{"formula": "orthorhombic RbSc2F7", "sg": "Cmmm, orthorhombic", "xc": "r²SCAN", "lattice thermal conductivity along a at 300 K by the Boltzmann equation in r2SCAN [W/(m K)]": 3.06, "lattice thermal conductivity along b at 300 K by the Boltzmann equation in r2SCAN [W/(m K)]": 1.75, "lattice thermal conductivity along c at 300 K by the Boltzmann equation in r2SCAN [W/(m K)]": 3.40, "free path beyond which half of the heat is carried at 300 K by the Boltzmann equation in r2SCAN [nm]": 2.2, "mean lattice thermal conductivity with one isotope of each element at 300 K by the Boltzmann equation in r2SCAN [W/(m K)]": 2.74, "share of the heat-carrying phonons' scattering that is by four-phonon collisions at 300 K by the Boltzmann equation in r2SCAN [%]": 17.7}
{"formula": "orthorhombic Cu2SiTe2Se", "sg": "Cmc21, orthorhombic", "xc": "r²SCAN", "lattice thermal conductivity along a at 300 K by the Boltzmann equation in r2SCAN [W/(m K)]": 4.93, "lattice thermal conductivity along b at 300 K by the Boltzmann equation in r2SCAN [W/(m K)]": 4.82, "lattice thermal conductivity along c at 300 K by the Boltzmann equation in r2SCAN [W/(m K)]": 5.17, "free path beyond which half of the heat is carried at 300 K by the Boltzmann equation in r2SCAN [nm]": 119.1, "mean lattice thermal conductivity with one isotope of each element at 300 K by the Boltzmann equation in r2SCAN [W/(m K)]": 5.06, "share of the heat-carrying phonons' scattering that is by four-phonon collisions at 300 K by the Boltzmann equation in r2SCAN [%]": 12.8}
{"formula": "trigonal CaRu2O6", "sg": "P-31m, trigonal", "xc": "r²SCAN", "remark": "without scattering by spins", "lattice thermal conductivity along a at 300 K by the Boltzmann equation in r2SCAN [W/(m K)]": 10.54, "lattice thermal conductivity along b at 300 K by the Boltzmann equation in r2SCAN [W/(m K)]": 10.54, "lattice thermal conductivity along c at 300 K by the Boltzmann equation in r2SCAN [W/(m K)]": 4.73, "mean lattice thermal conductivity with one isotope of each element at 300 K by the Boltzmann equation in r2SCAN [W/(m K)]": 8.76, "lattice thermal conductivity in its best direction at 300 K by the Boltzmann equation in r2SCAN [W/(m K)]": 10.54}
{"formula": "trigonal ZnGeTeO6", "sg": "P321, trigonal", "xc": "r²SCAN", "lattice thermal conductivity along a at 300 K by the Boltzmann equation in r2SCAN [W/(m K)]": 6.47, "lattice thermal conductivity along b at 300 K by the Boltzmann equation in r2SCAN [W/(m K)]": 6.47, "lattice thermal conductivity along c at 300 K by the Boltzmann equation in r2SCAN [W/(m K)]": 7.72, "free path beyond which half of the heat is carried at 300 K by the Boltzmann equation in r2SCAN [nm]": 64.7, "mean lattice thermal conductivity with one isotope of each element at 300 K by the Boltzmann equation in r2SCAN [W/(m K)]": 6.99, "share of the heat-carrying phonons' scattering that is by four-phonon collisions at 300 K by the Boltzmann equation in r2SCAN [%]": 3.6}
{"formula": "tetragonal ZnCo3S4", "sg": "P-4m2, tetragonal", "xc": "r²SCAN", "remark": "without scattering by spins", "lattice thermal conductivity along a at 300 K by the Boltzmann equation in r2SCAN [W/(m K)]": 41.90, "lattice thermal conductivity along b at 300 K by the Boltzmann equation in r2SCAN [W/(m K)]": 41.90, "lattice thermal conductivity along c at 300 K by the Boltzmann equation in r2SCAN [W/(m K)]": 35.96, "mean lattice thermal conductivity with one isotope of each element at 300 K by the Boltzmann equation in r2SCAN [W/(m K)]": 41.95, "lattice thermal conductivity in its best direction at 300 K by the Boltzmann equation in r2SCAN [W/(m K)]": 41.90}
{"formula": "trigonal BaLa4Si3O13", "sg": "P-3, trigonal", "xc": "r²SCAN", "lattice thermal conductivity along a at 300 K by the Boltzmann equation in r2SCAN [W/(m K)]": 1.61, "lattice thermal conductivity along b at 300 K by the Boltzmann equation in r2SCAN [W/(m K)]": 1.61, "lattice thermal conductivity along c at 300 K by the Boltzmann equation in r2SCAN [W/(m K)]": 1.79, "free path beyond which half of the heat is carried at 300 K by the Boltzmann equation in r2SCAN [nm]": 31.6, "mean lattice thermal conductivity with one isotope of each element at 300 K by the Boltzmann equation in r2SCAN [W/(m K)]": 1.68, "share of the heat-carrying phonons' scattering that is by four-phonon collisions at 300 K by the Boltzmann equation in r2SCAN [%]": 12.5}
{"formula": "half-Heusler titanium cobalt antimonide", "xc": "r²SCAN", "lattice thermal conductivity along a at 300 K by the Boltzmann equation in r2SCAN [W/(m K)]": 24.97, "lattice thermal conductivity along b at 300 K by the Boltzmann equation in r2SCAN [W/(m K)]": 24.97, "lattice thermal conductivity along c at 300 K by the Boltzmann equation in r2SCAN [W/(m K)]": 24.97, "free path beyond which half of the heat is carried at 300 K by the Boltzmann equation in r2SCAN [nm]": 88.6, "mean lattice thermal conductivity with one isotope of each element at 300 K by the Boltzmann equation in r2SCAN [W/(m K)]": 25.54, "share of the heat-carrying phonons' scattering that is by four-phonon collisions at 300 K by the Boltzmann equation in r2SCAN [%]": 3.1, "observed": "thermal conductivity 25 W/(m K) (half-Heusler, 323 K, undoped), thermal conductivity 24 W/(m K) (polycrystal, 300 K, measured total)"}
{"formula": "Cu2Ga2Te3Se", "sg": "C2", "xc": "r2SCAN+rVV10", "lattice thermal conductivity along a at 300 K by the Boltzmann equation in r2SCAN [W/(m K)]": 10.30, "lattice thermal conductivity along b at 300 K by the Boltzmann equation in r2SCAN [W/(m K)]": 9.77, "lattice thermal conductivity along c at 300 K by the Boltzmann equation in r2SCAN [W/(m K)]": 9.82, "free path beyond which half of the heat is carried at 300 K by the Boltzmann equation in r2SCAN [nm]": 154.5, "mean lattice thermal conductivity with one isotope of each element at 300 K by the Boltzmann equation in r2SCAN [W/(m K)]": 10.17, "share of the heat-carrying phonons' scattering that is by four-phonon collisions at 300 K by the Boltzmann equation in r2SCAN [%]": 13.7}
{"formula": "orthorhombic Cs2CuNbTe4", "sg": "Fddd, orthorhombic", "xc": "r²SCAN", "lattice thermal conductivity along a at 300 K by the Boltzmann equation in r2SCAN [W/(m K)]": 0.79, "lattice thermal conductivity along b at 300 K by the Boltzmann equation in r2SCAN [W/(m K)]": 0.33, "lattice thermal conductivity along c at 300 K by the Boltzmann equation in r2SCAN [W/(m K)]": 0.20, "free path beyond which half of the heat is carried at 300 K by the Boltzmann equation in r2SCAN [nm]": 9.5, "mean lattice thermal conductivity with one isotope of each element at 300 K by the Boltzmann equation in r2SCAN [W/(m K)]": 0.44, "share of the heat-carrying phonons' scattering that is by four-phonon collisions at 300 K by the Boltzmann equation in r2SCAN [%]": 16.4}
{"formula": "tetragonal gallium nitride", "sg": "P42/mnm, tetragonal", "xc": "r²SCAN", "lattice thermal conductivity along a at 300 K by the Boltzmann equation in r2SCAN [W/(m K)]": 138.25, "lattice thermal conductivity along b at 300 K by the Boltzmann equation in r2SCAN [W/(m K)]": 138.25, "lattice thermal conductivity along c at 300 K by the Boltzmann equation in r2SCAN [W/(m K)]": 199.01, "free path beyond which half of the heat is carried at 300 K by the Boltzmann equation in r2SCAN [nm]": 766.0, "mean lattice thermal conductivity with one isotope of each element at 300 K by the Boltzmann equation in r2SCAN [W/(m K)]": 170.60, "share of the heat-carrying phonons' scattering that is by four-phonon collisions at 300 K by the Boltzmann equation in r2SCAN [%]": 4.5, "observed": "GaN (P63mc): thermal conductivity 2 W/(cm K) (single crystal, 1e+18 carriers per cm³, in the basal plane, 298 K, n-type, laser flash), thermal conductivity 2 W/(cm K) (single crystal, 1e+18 carriers per cm³, along c, 298 K, n-type, laser flash)"}
{"formula": "tetragonal CuZnAuSiTe4", "sg": "I-4, tetragonal", "xc": "r2SCAN+rVV10", "lattice thermal conductivity along a at 300 K by the Boltzmann equation in r2SCAN [W/(m K)]": 1.68, "lattice thermal conductivity along b at 300 K by the Boltzmann equation in r2SCAN [W/(m K)]": 1.68, "lattice thermal conductivity along c at 300 K by the Boltzmann equation in r2SCAN [W/(m K)]": 1.27, "free path beyond which half of the heat is carried at 300 K by the Boltzmann equation in r2SCAN [nm]": 32.1, "mean lattice thermal conductivity with one isotope of each element at 300 K by the Boltzmann equation in r2SCAN [W/(m K)]": 1.56, "share of the heat-carrying phonons' scattering that is by four-phonon collisions at 300 K by the Boltzmann equation in r2SCAN [%]": 24.2}
{"formula": "rhombohedral Gd6WO12", "sg": "R-3, rhombohedral", "xc": "r²SCAN", "remark": "without scattering by spins", "lattice thermal conductivity along a at 300 K by the Boltzmann equation in r2SCAN [W/(m K)]": 3.64, "lattice thermal conductivity along b at 300 K by the Boltzmann equation in r2SCAN [W/(m K)]": 3.64, "lattice thermal conductivity along c at 300 K by the Boltzmann equation in r2SCAN [W/(m K)]": 4.78, "mean lattice thermal conductivity with one isotope of each element at 300 K by the Boltzmann equation in r2SCAN [W/(m K)]": 4.03, "lattice thermal conductivity in its best direction at 300 K by the Boltzmann equation in r2SCAN [W/(m K)]": 4.78}
{"formula": "tetragonal In2GeTe", "sg": "I-42d, tetragonal", "xc": "r2SCAN+rVV10", "lattice thermal conductivity along a at 300 K by the Boltzmann equation in r2SCAN [W/(m K)]": 5.63, "lattice thermal conductivity along b at 300 K by the Boltzmann equation in r2SCAN [W/(m K)]": 5.63, "lattice thermal conductivity along c at 300 K by the Boltzmann equation in r2SCAN [W/(m K)]": 4.90, "free path beyond which half of the heat is carried at 300 K by the Boltzmann equation in r2SCAN [nm]": 96.4, "mean lattice thermal conductivity with one isotope of each element at 300 K by the Boltzmann equation in r2SCAN [W/(m K)]": 5.45, "share of the heat-carrying phonons' scattering that is by four-phonon collisions at 300 K by the Boltzmann equation in r2SCAN [%]": 22.6}
{"formula": "cubic Ca6GeO8", "sg": "Fm-3m, cubic", "xc": "r²SCAN", "lattice thermal conductivity along a at 300 K by the Boltzmann equation in r2SCAN [W/(m K)]": 8.71, "lattice thermal conductivity along b at 300 K by the Boltzmann equation in r2SCAN [W/(m K)]": 8.71, "lattice thermal conductivity along c at 300 K by the Boltzmann equation in r2SCAN [W/(m K)]": 8.71, "free path beyond which half of the heat is carried at 300 K by the Boltzmann equation in r2SCAN [nm]": 50.2, "mean lattice thermal conductivity with one isotope of each element at 300 K by the Boltzmann equation in r2SCAN [W/(m K)]": 8.83, "share of the heat-carrying phonons' scattering that is by four-phonon collisions at 300 K by the Boltzmann equation in r2SCAN [%]": 3.4}
{"formula": "cubic aluminum nitride", "sg": "Fm-3m, cubic", "xc": "r2SCAN+rVV10", "lattice thermal conductivity along a at 300 K by the Boltzmann equation in r2SCAN [W/(m K)]": 79.52, "lattice thermal conductivity along b at 300 K by the Boltzmann equation in r2SCAN [W/(m K)]": 79.52, "lattice thermal conductivity along c at 300 K by the Boltzmann equation in r2SCAN [W/(m K)]": 79.52, "free path beyond which half of the heat is carried at 300 K by the Boltzmann equation in r2SCAN [nm]": 67.8, "mean lattice thermal conductivity with one isotope of each element at 300 K by the Boltzmann equation in r2SCAN [W/(m K)]": 79.57, "share of the heat-carrying phonons' scattering that is by four-phonon collisions at 300 K by the Boltzmann equation in r2SCAN [%]": 5.4, "observed": "AlN (2H, P63mc): thermal conductivity 2.85 W/(cm K); AlN (P63mc): thermal conductivity 170 W/(m K) (manufacturer's data)"}
{"formula": "orthorhombic BaZn2O3", "sg": "Immm, orthorhombic", "xc": "r²SCAN", "lattice thermal conductivity along a at 300 K by the Boltzmann equation in r2SCAN [W/(m K)]": 4.32, "lattice thermal conductivity along b at 300 K by the Boltzmann equation in r2SCAN [W/(m K)]": 4.01, "lattice thermal conductivity along c at 300 K by the Boltzmann equation in r2SCAN [W/(m K)]": 3.94, "free path beyond which half of the heat is carried at 300 K by the Boltzmann equation in r2SCAN [nm]": 19.4, "mean lattice thermal conductivity with one isotope of each element at 300 K by the Boltzmann equation in r2SCAN [W/(m K)]": 4.11, "share of the heat-carrying phonons' scattering that is by four-phonon collisions at 300 K by the Boltzmann equation in r2SCAN [%]": 7.7}
{"formula": "PdF2-type magnesium fluoride", "xc": "r²SCAN", "lattice thermal conductivity along a at 300 K by the Boltzmann equation in r2SCAN [W/(m K)]": 9.76, "lattice thermal conductivity along b at 300 K by the Boltzmann equation in r2SCAN [W/(m K)]": 9.76, "lattice thermal conductivity along c at 300 K by the Boltzmann equation in r2SCAN [W/(m K)]": 9.76, "free path beyond which half of the heat is carried at 300 K by the Boltzmann equation in r2SCAN [nm]": 8.8, "mean lattice thermal conductivity with one isotope of each element at 300 K by the Boltzmann equation in r2SCAN [W/(m K)]": 9.86, "share of the heat-carrying phonons' scattering that is by four-phonon collisions at 300 K by the Boltzmann equation in r2SCAN [%]": 6.3, "observed": "MgF2 (P42/mnm): thermal conductivity 21 W/(m K) (single crystal, in the basal plane), thermal conductivity 30 W/(m K) (single crystal, along c)"}
{"formula": "AuInSiTe4", "sg": "P222", "xc": "r²SCAN", "lattice thermal conductivity along a at 300 K by the Boltzmann equation in r2SCAN [W/(m K)]": 1.01, "lattice thermal conductivity along b at 300 K by the Boltzmann equation in r2SCAN [W/(m K)]": 0.90, "lattice thermal conductivity along c at 300 K by the Boltzmann equation in r2SCAN [W/(m K)]": 0.74, "free path beyond which half of the heat is carried at 300 K by the Boltzmann equation in r2SCAN [nm]": 16.5, "mean lattice thermal conductivity with one isotope of each element at 300 K by the Boltzmann equation in r2SCAN [W/(m K)]": 0.90, "share of the heat-carrying phonons' scattering that is by four-phonon collisions at 300 K by the Boltzmann equation in r2SCAN [%]": 24.4}
{"formula": "trigonal SrPtTeO6", "sg": "P312, trigonal", "xc": "r²SCAN", "lattice thermal conductivity along a at 300 K by the Boltzmann equation in r2SCAN [W/(m K)]": 12.65, "lattice thermal conductivity along b at 300 K by the Boltzmann equation in r2SCAN [W/(m K)]": 12.65, "lattice thermal conductivity along c at 300 K by the Boltzmann equation in r2SCAN [W/(m K)]": 4.39, "free path beyond which half of the heat is carried at 300 K by the Boltzmann equation in r2SCAN [nm]": 37.4, "mean lattice thermal conductivity with one isotope of each element at 300 K by the Boltzmann equation in r2SCAN [W/(m K)]": 9.99, "share of the heat-carrying phonons' scattering that is by four-phonon collisions at 300 K by the Boltzmann equation in r2SCAN [%]": 4.6}
{"formula": "orthorhombic ZnInAlO4", "sg": "Cmcm, orthorhombic", "xc": "r²SCAN", "lattice thermal conductivity along a at 300 K by the Boltzmann equation in r2SCAN [W/(m K)]": 14.29, "lattice thermal conductivity along b at 300 K by the Boltzmann equation in r2SCAN [W/(m K)]": 16.20, "lattice thermal conductivity along c at 300 K by the Boltzmann equation in r2SCAN [W/(m K)]": 20.78, "free path beyond which half of the heat is carried at 300 K by the Boltzmann equation in r2SCAN [nm]": 117.9, "mean lattice thermal conductivity with one isotope of each element at 300 K by the Boltzmann equation in r2SCAN [W/(m K)]": 17.36, "share of the heat-carrying phonons' scattering that is by four-phonon collisions at 300 K by the Boltzmann equation in r2SCAN [%]": 8.0}
{"formula": "orthorhombic Al4Si3O12", "sg": "Pmma, orthorhombic", "xc": "r²SCAN", "lattice thermal conductivity along a at 300 K by the Boltzmann equation in r2SCAN [W/(m K)]": 30.20, "lattice thermal conductivity along b at 300 K by the Boltzmann equation in r2SCAN [W/(m K)]": 16.39, "lattice thermal conductivity along c at 300 K by the Boltzmann equation in r2SCAN [W/(m K)]": 15.81, "free path beyond which half of the heat is carried at 300 K by the Boltzmann equation in r2SCAN [nm]": 65.9, "mean lattice thermal conductivity with one isotope of each element at 300 K by the Boltzmann equation in r2SCAN [W/(m K)]": 21.01, "share of the heat-carrying phonons' scattering that is by four-phonon collisions at 300 K by the Boltzmann equation in r2SCAN [%]": 4.3}
{"formula": "cubic InGa3Sb4", "sg": "P-43m, cubic", "xc": "r2SCAN+rVV10", "lattice thermal conductivity along a at 300 K by the Boltzmann equation in r2SCAN [W/(m K)]": 17.40, "lattice thermal conductivity along b at 300 K by the Boltzmann equation in r2SCAN [W/(m K)]": 17.40, "lattice thermal conductivity along c at 300 K by the Boltzmann equation in r2SCAN [W/(m K)]": 17.40, "free path beyond which half of the heat is carried at 300 K by the Boltzmann equation in r2SCAN [nm]": 246.1, "mean lattice thermal conductivity with one isotope of each element at 300 K by the Boltzmann equation in r2SCAN [W/(m K)]": 17.61, "share of the heat-carrying phonons' scattering that is by four-phonon collisions at 300 K by the Boltzmann equation in r2SCAN [%]": 19.0}
{"formula": "orthorhombic lithium disilicate", "sg": "Pbcn, orthorhombic", "xc": "r²SCAN", "lattice thermal conductivity along a at 300 K by the Boltzmann equation in r2SCAN [W/(m K)]": 7.63, "lattice thermal conductivity along b at 300 K by the Boltzmann equation in r2SCAN [W/(m K)]": 9.57, "lattice thermal conductivity along c at 300 K by the Boltzmann equation in r2SCAN [W/(m K)]": 6.78, "free path beyond which half of the heat is carried at 300 K by the Boltzmann equation in r2SCAN [nm]": 48.6, "mean lattice thermal conductivity with one isotope of each element at 300 K by the Boltzmann equation in r2SCAN [W/(m K)]": 8.12, "share of the heat-carrying phonons' scattering that is by four-phonon collisions at 300 K by the Boltzmann equation in r2SCAN [%]": 15.6}
{"formula": "orthorhombic YPS", "sg": "Pnma, orthorhombic", "xc": "r²SCAN", "lattice thermal conductivity along a at 300 K by the Boltzmann equation in r2SCAN [W/(m K)]": 7.04, "lattice thermal conductivity along b at 300 K by the Boltzmann equation in r2SCAN [W/(m K)]": 8.73, "lattice thermal conductivity along c at 300 K by the Boltzmann equation in r2SCAN [W/(m K)]": 3.63, "free path beyond which half of the heat is carried at 300 K by the Boltzmann equation in r2SCAN [nm]": 26.1, "mean lattice thermal conductivity with one isotope of each element at 300 K by the Boltzmann equation in r2SCAN [W/(m K)]": 6.50, "share of the heat-carrying phonons' scattering that is by four-phonon collisions at 300 K by the Boltzmann equation in r2SCAN [%]": 4.8}